Calculated properties

When monoclinic yttrium aluminum germanide (Y2Al2Ge3) (No. 12) is calculated with DFT (r2SCAN), the compression modulus is 76 GPa.
We ran Boltzmann equation in r²SCAN+U on triclinic copper vanadium oxide (Cu11V6O26) (No. 2) and found that its off-diagonal share of the phonon thermal conductivity at 300 K in an r2SCAN+U BTE calculation is 33.00 % and its average frequency-normalised phonon broadening at 300 K from r2SCAN+U Boltzmann transport calculations is 3.90 %.
We ran QSGW with the vertex on B20 RuGe and found that its bandgap Eg (QSGW + vertex) is 0.24 eV and its lowest direct QP bandgap (QSGW incl. vertex correction) is 0.37 eV. Measurements on RuGe (P213) find a band gap of 0.15 eV (B20 cubic, ceramic, electrical resistivity).
We ran DFT (PBEsol) on RuSi2 (Cmce) and found that its density ρ is 6.30 g/cm³ and its decomposition energy (negative if stable) is -32 meV/atom.